Simulation summary

At the PET-OMAD-S (machine-learned potential) level, VWC [I-4m2] shows an elastic constant C44 of 78.59 GPa, a Poisson's ratio (Hill average) of 0.324, a longitudinal speed of sound in a polycrystal of 5.501 km/s, a transverse speed of sound in a polycrystal of 2.810 km/s and an elastic Debye temperature of 413.6 K.
When CdGeP2 (I-42d) is measured, the Debye temperature is 340 K (chalcopyrite, calorimetric, 0 K value, low-temperature specific heat). According to PET-OMAD-S (machine-learned potential), chalcopyrite CdGeP2 [I-42d] has an elastic constant C44 of 42.97 GPa, a Poisson's ratio (Hill average) of 0.299, a longitudinal speed of sound in a polycrystal of 5.004 km/s, a transverse speed of sound in a polycrystal of 2.681 km/s and an elastic Debye temperature of 317.5 K.
According to PET-OMAD-S+D3(BJ) (machine-learned potential), Al2InAs2Sb [I-4m2] has an elastic constant C44 of 38.70 GPa, a Poisson's ratio (Hill average) of 0.297, a Vickers hardness (empirical estimate) of 4.345 GPa, a longitudinal speed of sound in a polycrystal of 4.599 km/s, a transverse speed of sound in a polycrystal of 2.469 km/s and an elastic Debye temperature of 277.7 K.
According to PBEsol, B2NAs [P-4m2] (+1% biaxial strain in the (001) plane) has an elastic constant C44 of 187.7 GPa, an energy relative to the unstrained cell of 2.474 meV/atom, a mean in-plane stress, positive in tension of 4.253 GPa, a Poisson's ratio (Hill average) of 0.164, a longitudinal speed of sound in a polycrystal of 9.355 km/s and a transverse speed of sound in a polycrystal of 5.929 km/s.
According to PET-OMat-S (machine-learned potential), Ti3CN [R3m] (remark: doubtful: the cell is unstable against strain in DFT) has an elastic constant C44 of 39.89 GPa, a Poisson's ratio (Hill average) of 0.297, a longitudinal speed of sound in a polycrystal of 7.573 km/s, a transverse speed of sound in a polycrystal of 4.067 km/s and an elastic Debye temperature of 595.2 K.
According to PET-OMAD-S (machine-learned potential), MgCd2S3 [P3m1] has an elastic constant C44 of 14.51 GPa, a Poisson's ratio (Hill average) of 0.370, a longitudinal speed of sound in a polycrystal of 4.495 km/s, a transverse speed of sound in a polycrystal of 2.042 km/s and an elastic Debye temperature of 237.6 K.
At the PET-MAD-S 1.6 (machine-learned potential) level, TaNbN2 [P-3m1] shows an elastic constant C44 of 183.5 GPa, a Poisson's ratio (Hill average) of 0.215, a longitudinal speed of sound in a polycrystal of 6.559 km/s, a transverse speed of sound in a polycrystal of 3.953 km/s and an elastic Debye temperature of 591.6 K.
At the PBEsol level, CsCl-type LaCd [Pm-3m] shows an elastic constant C44 of 36.50 GPa and a Poisson's ratio (Hill average) of 0.336.
According to PET-OMat-S (machine-learned potential), TaNb3N4 [P-6m2] has an elastic constant C44 of 180.4 GPa, a Poisson's ratio (Hill average) of 0.273, a longitudinal speed of sound in a polycrystal of 7.595 km/s, a transverse speed of sound in a polycrystal of 4.243 km/s and an elastic Debye temperature of 634.5 K.
According to SevenNet-l3i5+D3(BJ) (machine-learned potential), ScGaAl2N4 [P4mm] has an elastic constant C44 of 169.0 GPa, a Poisson's ratio (Hill average) of 0.245, a longitudinal speed of sound in a polycrystal of 9.102 km/s, a transverse speed of sound in a polycrystal of 5.292 km/s and an elastic Debye temperature of 828.9 K.
According to PBEsol, SrMg [Pm-3m] has an elastic constant C44 of 20.98 GPa, a Poisson's ratio (Hill average) of 0.240, a longitudinal speed of sound in a polycrystal of 3.845 km/s, a transverse speed of sound in a polycrystal of 2.248 km/s and an elastic Debye temperature of 226.4 K.
At the PBEsol level, Pb2SnSSe2 [I4mm] shows an elastic constant C44 of 16.34 GPa, a Poisson's ratio (Hill average) of 0.271, a longitudinal speed of sound in a polycrystal of 3.577 km/s, a transverse speed of sound in a polycrystal of 2.004 km/s and an elastic Debye temperature of 221.9 K.
At the PET-OMat-S (machine-learned potential) level, HgMgS2 [P-4m2] shows an elastic constant C44 of 25.72 GPa, a Poisson's ratio (Hill average) of 0.349, a longitudinal speed of sound in a polycrystal of 3.963 km/s, a transverse speed of sound in a polycrystal of 1.908 km/s and an elastic Debye temperature of 218.7 K.
According to PET-OMAD-S (machine-learned potential), TiRu3Al2 [P-3m1] has an elastic constant C44 of 87.86 GPa, a Poisson's ratio (Hill average) of 0.300, a longitudinal speed of sound in a polycrystal of 6.266 km/s, a transverse speed of sound in a polycrystal of 3.348 km/s and an elastic Debye temperature of 467.9 K.
As measured, TaSi2 (P6222) has a C44 of 143.7 GPa (295 K, resonant ultrasound spectroscopy), a Poisson's ratio of 0.1892 (single crystal, resonant ultrasound spectroscopy) and a Debye temperature of 552 K (from elastic constants by resonant ultrasound spectroscopy). According to PET-OMAD-S (machine-learned potential), hexagonal tantalum disilicide has an elastic constant C44 of 119.8 GPa, a Poisson's ratio (Hill average) of 0.213, a longitudinal speed of sound in a polycrystal of 6.167 km/s, a transverse speed of sound in a polycrystal of 3.724 km/s and an elastic Debye temperature of 504.9 K.
Experiment gives unstrained TiC (face centered cubic, Fm-3m) a Poisson's ratio of 0.19. At the PBEsol level, titanium(IV) carbide [Fm-3m] (on the lattice of ZrC) shows an elastic constant C44 of 128.3 GPa, a Drude plasma energy (mean over directions) of 3.240 eV, a resistivity times mean free path, ρλ (mean over directions) of 25.89 10⁻¹⁶ Ω m², a Poisson's ratio (Hill average) of 0.112, a longitudinal speed of sound in a polycrystal of 6.867 km/s and a transverse speed of sound in a polycrystal of 4.541 km/s.